Q: What does PBE give for LiNbO3-type ZnGeO₃ (space group R3c)?
A: The volume per atom is 9.9 Å³/atom.

Q: What does LAK give for Ni3Si (space group Pm-3m)?
A: The volume per atom is 10.8 Å³/atom.

Task: estimate the PET-MAD-S 1.6 (machine-learned potential) result for W₅Ge₃ (space group P6₃/mcm).
Answer: volume per atom 15.2 Å³/atom

Task: estimate the PET-MAD-S 1.6 (machine-learned potential) result for InGa₂AsSb₂ (space group I4̄m2).
Answer: volume per atom 28.7 Å³/atom

Q: What does PBEsol give for CoNi₂Cu (space group P2/m) (under biaxial strain of -3.6% in the (010) plane)?
A: The volume per atom is 10.2 Å³/atom.

Q: What does PBEsol give for Co (space group Fm-3m)?
A: The volume per atom is 10.4 Å³/atom.
Measurements on it find a volume of 11.17 Å³/atom (diffraction).

Q: What does rVV10 give for IrCo₃Si₄ (space group R3) (+1% [0001] uniaxial strain)?
A: The volume per atom is 11.8 Å³/atom.

Task: estimate the PBE+U result for h-LiMnBO₃.
Answer: volume per atom 10.4 Å³/atom
When it is measured, the volume is 10.11 Å³/atom (diffraction).

Task: estimate the PBEsol result for SrHfO₃ (space group Cmcm).
Answer: volume per atom 13.5 Å³/atom

Task: estimate the MACE-MPA-0 (machine-learned potential) result for PtPdNi2Ge4 (space group Pm) (-2% uniaxial strain along [001]).
Answer: volume per atom 15.2 Å³/atom

Task: estimate the PBEsol result for LiNbO3 (space group C2/m) (+0.8% uniaxial strain along [010]).
Answer: volume per atom 12.0 Å³/atom
In the lab, unstrained LiNbO3 (R3c) shows a volume of 10.61 Å³/atom (293 K, diffraction).

Task: estimate the PET-OMat-S (machine-learned potential) result for Na₂Se₃ (space group Cmc2₁).
Answer: volume per atom 25.4 Å³/atom

Task: estimate the r²SCAN result for VWGe₂Si₂ (space group P4/mmm) (under biaxial strain of -1% in the (001) plane).
Answer: volume per atom 13.6 Å³/atom

Q: What does PBEsol give for FeNiBP (space group Pm)?
A: The volume per atom is 9.4 Å³/atom.

Q: What does rigid-ion Morse (force field) give for MgZnO₂ (space group P3m1) (-1% [0001] uniaxial strain)?
A: The volume per atom is 11.8 Å³/atom.

Q: What does PET-OMAD-S (machine-learned potential) give for GeBiSbTe₄ (space group I4̄m2)?
A: The volume per atom is 31.3 Å³/atom.

Task: estimate the MACE-MPA-0 (machine-learned potential) result for PdNi7Ge4Si4 (space group Pm) (+0.75% biaxial strain in the (001) plane).
Answer: volume per atom 13.3 Å³/atom

Q: What does MEAM (force field) give for NiCu (space group P6̄m2)?
A: The volume per atom is 11.4 Å³/atom.

Q: What does CHGNet 0.3.0 (machine-learned potential) give for body-centered cubic Nb?
A: The volume per atom is 18.5 Å³/atom.
Experimentally, Nb (Im-3m) has a volume of 18.56 Å³/atom (diffraction).

Task: estimate the r²SCAN+D3(BJ) result for Te-I.
Answer: volume per atom 33.8 Å³/atom
In experiments on it, the volume is 33.99 Å³/atom (diffraction).

Task: estimate the PBE result for Sc₄V₃As₃ (space group P6₃mc).
Answer: volume per atom 18.5 Å³/atom

Q: What does PBEsol give for HfZrGe₂O₈ (space group I4̄)?
A: The volume per atom is 10.4 Å³/atom.

Q: What does PBE give for K₂LiFeF₆ (space group P3̄m1)?
A: The volume per atom is 15.0 Å³/atom.

Q: What does PET-MAD-S 1.6+D3(BJ) (machine-learned potential) give for AlB₇P₈ (space group P6̄m2) (6 GPa)?
A: The volume per atom is 14.5 Å³/atom.

Task: estimate the GFN1-xTB (tight binding) result for Ge₃C (space group R3m) (12 GPa).
Answer: volume per atom 16.7 Å³/atom

Q: What does PBE+D3 give for LiAsSe₂ (space group Cc)?
A: The volume per atom is 21.4 Å³/atom.
In experiments on it, the volume is 21.74 Å³/atom (100 K, diffraction).

Q: What does LDA give for Sc₂AlN₃ (space group P3̄m1)?
A: The volume per atom is 10.0 Å³/atom.

Q: What does PBE give for ZrHfO₄ (space group P4̄m2) (9 GPa)?
A: The volume per atom is 10.9 Å³/atom.

Task: estimate the r²SCAN result for KGaO₂ (space group Fd3̄m) (5 GPa).
Answer: volume per atom 17.2 Å³/atom
Experimentally, KGaO2 (Pbca) at ambient pressure has a volume of 15.07 Å³/atom (diffraction).

Task: estimate the MACE-MPA-0+D3(BJ) (machine-learned potential) result for InCuGa₂O₄ (space group P6̄m2) (under biaxial strain of +0.8% in the (101̄0) plane).
Answer: volume per atom 12.3 Å³/atom

Q: What does PBEsol give for KNa₂Cl₃ (space group Immm) (+3% [100] uniaxial strain)?
A: The volume per atom is 25.0 Å³/atom.

Task: estimate the PBEsol result for ZnCdGeSiO₆ (space group R3) (+1% [0001] uniaxial strain).
Answer: volume per atom 10.3 Å³/atom